MACE-MPA-0 (machine-learned potential) predicts that InAlBP3 (Imm2) has an E_f of -0.1 eV atom⁻¹.
HSE predicts that NbAg2 (P6/mmm, No. 191) has a calculated bandgap energy of 0.0 eV.
LAK gives InAl2BP4 (Cm, No. 8) a m_e* of 0.38 m_0.
N12 predicts that NaHF2 (R-3m, No. 166) has a C33 of 104.5 GPa, a C44 of 7.89 GPa, a Poisson's ratio (Hill) of 0.341, a longitudinal sound velocity v_l (polycrystalline) of 4.908 km s⁻¹, a polycrystalline transverse sound velocity of 2.411 km s⁻¹ and a θ_D^el of 355.1 K.
GGA-PBEsol gives B5AlN4As2 (R3, No. 146) (in the unit cell of B5AlN4P2) an energy at which optical absorption first reaches 10 per micrometre of 2.847 eV, a power reflection coefficient at 589 nm of 26.70 %, a refractive index at 589 nm of 3.138, an imaginary part of the refractive index at 589 nm of 0.046, a refractive index at 193 nm of 2.849 and an imaginary part of the refractive index at 193 nm of 1.543.
DD-r2SCANH predicts that Al3B3N3SbP2 (P31m, No. 157) ((0001) biaxial strain, ε = -0.75%) has a calculated bandgap energy of 1.5 eV.
HSE predicts that AlAu3O6 (C2/m, No. 12) (under uniaxial strain of +0.5% in the [010] direction) has a calculated bandgap energy of 2.3 eV.
PBEsol+DMFT gives Zr2CrWTa4C8 (P-1, No. 2) a long-time d-shell moment in the paramagnet (maximum over sites) of 1.632 Bohr magnetons and a largest instantaneous d-electron local moment of 2.426 Bohr magnetons.
Experimentally, Cr3Ru (Pm-3n) has a band gap of 0 eV (Cr3Si type, a metal, no gap). PBEsol+SOC gives A15 Cr3Ru (Pm-3n, No. 223) a calculated bandgap energy of 0.0 eV.
r²SCAN predicts that SrMgO4 (C2) (+1.5% biaxial strain in the (100) plane, other dimensions held) has a calculated bandgap energy of 3.3 eV.
GGA-PBEsol gives La12AlSn3 (P4/mmm) an average volume per atom of 30 Å³ per atom.
r2SCANh predicts that C14H6Br2O2 (P-1, No. 2) has a calculated bandgap energy of 2.0 eV.
MACE-MPA-0 (machine-learned potential) predicts that Ca4Au2O (P21/m, No. 11) has a bulk modulus B of 34 GPa.
Experiment gives Sr2MgAl3 (P63/mmc) a volume of 29.69 Å³/atom (293 K, diffraction). HSE predicts that Sr2MgAl3 (Cm, No. 8) has an average volume per atom of 27 Å³ per atom.
HSE predicts that Mn2HfTeO8 (Cmmm, No. 65) (↑↓↑↓ spin stacking of (001) planes) has a calculated lowest direct band-gap energy E_dir of 2.864 eV and a max. atomic spin moment m_s of 3.768 Bohr magnetons.
HSE predicts that Hg4ZnSeTe4 (Cm, No. 8) (in the unit cell of Cd4ZnSeTe4) has a calculated lowest direct band-gap energy E_dir of 0.297 eV.
GGA-PBEsol gives CoPdB2 (P21/c) (+2% uniaxial strain along [010], other dimensions held) an average nearest-neighbor distance ⟨d_NN⟩ of 1.978 Å, a shortest center-to-vertex distance in the B coordination polyhedron of 1.728 Å and a longest B bond length in the first coordination shell of 1.827 Å.
SOGGA gives Pd8CuNiIn6 (I4/mmm, No. 139) (remark: doubtful: it includes the strain energy of another functional's geometry) an E_f of -0.4 eV atom⁻¹.
optPBE-vdW predicts that La4SnPbGe4 (P4/m, No. 83) has a near-Fermi-level density of states (DOS, window half-width ≈ 0.2 eV) of 0.488 states/eV per atom.
In the lab, Fe2B (tetragonal CuAl2-type, I4/mcm) at ambient pressure shows an ordered moment of 1.9 μB (for Fe). rSCAN gives Fe2B (I4/mcm, No. 140) (under 1.5 GPa pressure) a near-Fermi-level density of states (DOS, window half-width ≈ 0.2 eV) of 0.440 states/eV per atom, a spin polarisation in the vicinity of the Fermi level of -56.47 % and a max. atomic spin moment m_s of 2.479 Bohr magnetons.
PET-OMat-S (machine-learned potential) gives NiTaNb2W4 (C2/m, No. 12) an E_f of 0.1 eV atom⁻¹.
Measurements on unstrained SiC (15R, R3m) find a band gap of 3.0 eV (indirect). HSE gives 15R-SiC (R3m, No. 160) (under uniaxial strain of +1.6% in the [1-100] direction) a calculated bandgap energy of 2.8 eV.
HSE06+D3 predicts that HgGaCl4 (P-1, No. 2) has an average volume per atom of 29 Å³ per atom.
r2SCANh gives PbGe4S3Te2 (I4mm) a calculated lowest direct band-gap energy E_dir of 0.456 eV.